Computed values

| Crystal | Space group | System | measured | Theory | Result |
|---|---|---|---|---|---|
| K | Fm-3m | - | K (cubic, Im-3m): density = 0.86 g/cm³ (293 K) | GGA-PBEsol | crystallographic density D_x 0.913 g cm⁻³; mean nearest-neighbour (NN) spacing 4.650 Å; lattice constant a 6.576 Å; mean K-site bond distance (CN = 12) 4.650 Å |
| sphalerite-type CdTe | - | +0.5% biaxial strain in the (001) plane | unstrained CdTe (cubic, F-43m): density = 5.86 g/cm³ | GGA-PBEsol | crystallographic density D_x 5.805 g cm⁻³; mean nearest-neighbour (NN) spacing 2.815 Å; minimum distance from Te to its nearest neighbors 2.815 Å; maximum first-shell bond length around tellurium 2.815 Å; lattice strain perpendicular to the (001) planes -0.681 % |
| rock-salt ScS | Fm3̄m, No. 225 | +2.4% uniaxial strain along [001] | unstrained ScS (NaCl type, Fm-3m): density = 3.66 g/cm³ (298 K) | GGA-PBEsol | crystallographic density D_x 3.683 g cm⁻³; mean nearest-neighbour (NN) spacing 2.567 Å; minimum distance from Sc to its nearest neighbors 2.567 Å; maximum first-shell bond length around scandium 2.635 Å; average transverse strain -0.265 % |
| RuIrAgMo | P3m1, No. 156 | - | - | GGA-PBEsol | crystallographic density D_x 13.98 g cm⁻³; mean nearest-neighbour (NN) spacing 2.665 Å; lattice constant a 2.738 Å; c-axis length 9.094 Å; mean Mo-site bond distance (CN = 12) 2.756 Å |
| Ca₃CdHg₂ | P3̄m1, No. 164 | - | - | GGA-PBEsol | crystallographic density D_x 6.724 g cm⁻³; mean nearest-neighbour (NN) spacing 3.204 Å; lattice constant a 5.284 Å; c-axis length 6.474 Å; avg. distance from Hg to its 8 NNs 3.230 Å; avg. distance from Cd to its 8 NNs 3.251 Å |
| rock-salt PbSe | Fm-3m | -2.4% biaxial strain in the (001) plane | unstrained PbSe (clausthalite, cubic, Fm-3m): density = 8.1 g/cm³ (single crystal) | GGA-PBEsol | crystallographic density D_x 8.772 g cm⁻³; mean nearest-neighbour (NN) spacing 2.976 Å; minimum distance from Pb to its nearest neighbors 2.976 Å; maximum first-shell bond length around lead 3.059 Å; lattice strain perpendicular to the (001) planes 0.338 % |
| B2 RhY | Pm3̄m, No. 221 | - | a = 3.407 Å (B2 (CsCl type), superlattice lines not detected) | GGA-PBEsol | crystallographic density D_x 8.224 g cm⁻³; mean nearest-neighbour (NN) spacing 2.930 Å; lattice constant a 3.383 Å; mean Y-site bond distance (CN = 8) 2.930 Å |
| hcp Mg | - | - | density = 1.74 g/cm³ (HCP, 298 K), a = 3.209, c = 5.213 Å (hcp, 293 K) | GGA-PBEsol | crystallographic density D_x 1.796 g cm⁻³; mean nearest-neighbour (NN) spacing 3.145 Å; lattice constant a 3.190 Å; c-axis length 5.098 Å; mean Mg-site bond distance (CN = 12) 3.168 Å |
| SrMg₂Bi₂ | P3̄m1, No. 164 | - | - | GGA-PBEsol | crystallographic density D_x 5.867 g cm⁻³; mean nearest-neighbour (NN) spacing 3.026 Å; lattice constant a 4.793 Å; c-axis length 7.886 Å; mean Bi-site bond distance (CN = 4) 2.940 Å |
| Au₂S | Pn3̄m, No. 224 | +2% biaxial strain in the (001) plane | unstrained Au2S (cubic, Pn-3m): density = 11 g/cm³ (298 K) | r²SCAN | crystallographic density D_x 9.613 g cm⁻³; mean nearest-neighbour (NN) spacing 2.288 Å; minimum distance from Au to its nearest neighbors 2.288 Å; maximum first-shell bond length around gold 2.288 Å; lattice strain perpendicular to the (001) planes -3.673 % |
| ordered BeSe₀.₆₂₅S₀.₃₇₅ | I4̄m2, No. 119 | - | - | GGA-PBEsol | crystallographic density D_x 3.685 g cm⁻³; mean nearest-neighbour (NN) spacing 2.145 Å; lattice constant a 7.107 Å; c-axis length 10.05 Å; avg. distance from Se to its 4 NNs 2.206 Å; avg. distance from S to its 4 NNs 2.127 Å |
| cubic Li₃Sb | - | -0.8% uniaxial strain along [110] | unstrained Li3Sb (β, Fm-3m): density = 3.29 g/cm³ | GGA-PBEsol | crystallographic density D_x 3.487 g cm⁻³; mean nearest-neighbour (NN) spacing 2.800 Å; minimum distance from Sb to its nearest neighbors 2.799 Å; maximum first-shell bond length around antimony 2.809 Å; average transverse strain 0.157 % |
| RuRh2Al3 | P-3m1 | - | - | GGA-PBEsol | crystallographic density D_x 8.202 g cm⁻³; mean nearest-neighbour (NN) spacing 2.567 Å; lattice constant a 4.200 Å; c-axis length 5.141 Å; avg. distance from Ru to its 8 NNs 2.567 Å; avg. distance from Rh to its 8 NNs 2.573 Å |
| TaB | Cmcm | - | density = 14.29 g/cm³ (orthorhombic, theoretical density), a = 3.28, b = 8.67, c = 3.15 Å (polycrystal, X-ray diffraction, on the paper's own axes) | GGA-PBEsol | crystallographic density D_x 14.34 g cm⁻³; mean nearest-neighbour (NN) spacing 2.134 Å; lattice constant a 3.265 Å; cell parameter along the b axis 8.649 Å; c-axis length 3.145 Å; mean Ta-site bond distance (CN = 7) 2.416 Å |
| LiI | Fm3̄m, No. 225 | - | density = 4.06 g/cm³ (B1), a = 6 Å (rock salt, X-ray diffraction) | GGA-PBEsol | crystallographic density D_x 4.323 g cm⁻³; mean nearest-neighbour (NN) spacing 2.951 Å; lattice constant a 5.903 Å; mean Li-site bond distance (CN = 6) 2.951 Å |
| rock-salt CaTe | - | +1% biaxial strain in the (001) plane | unstrained CaTe (B1, Fm-3m): density = 4.33 g/cm³ | GGA-PBEsol | crystallographic density D_x 4.396 g cm⁻³; mean nearest-neighbour (NN) spacing 3.137 Å; minimum distance from Te to its nearest neighbors 3.137 Å; maximum first-shell bond length around tellurium 3.177 Å; lattice strain perpendicular to the (001) planes -0.280 % |